r2SCAN+D3(BJ) run on HgCl (space group Fm-3m) (remark: doubtful) finished: crystallographic density D_x = 7.625 g/cc; vs experiment: HgCl (tetragonal, I4/mmm): density 7.15 g/cm³ (293 K)
r2SCAN0 run on beta-GaSe, under biaxial strain of -2.25% in the (0001) plane finished: calculated minimum vertical band gap = 3.273 eV; vs experiment: unstrained GaSe (P63/mmc): smallest direct gap 1.97 eV (powder, diffuse reflectance)
DFT (LDA) run on PbGe (space group F-43m), under biaxial strain of +1.5% in the (110) plane finished: DOS within ~0.2 eV of E_F = 0.200 states/eV per atom, mean Fermi speed = 7.484 10⁵ m/s
DFT-PBEsol run on ZrTiSi4 (space group F222), uniaxial strain ε = -1.2% along [100] finished: DOS within ~0.2 eV of E_F = 0.358 states/eV per atom
hybrid DFT (HSE06) run on Mn2SeTe (space group P-6m2), with the lattice vectors of Mn2STe finished: net spin moment = 0.00 μB/atom
PBEsol+D3(BJ) run on InGa2Bi3 (space group I-4m2) finished: DOS within ~0.2 eV of E_F = 0.134 states/eV per atom
PET-OMAD-S+D3(BJ) (machine-learned potential) run on InGaSeTe (space group R3m) finished: B_0 = 35 GPa
DFT (r2SCAN) run on Na11Li3Mn2O9 (space group P3) finished: net spin moment = 0.40 μB/atom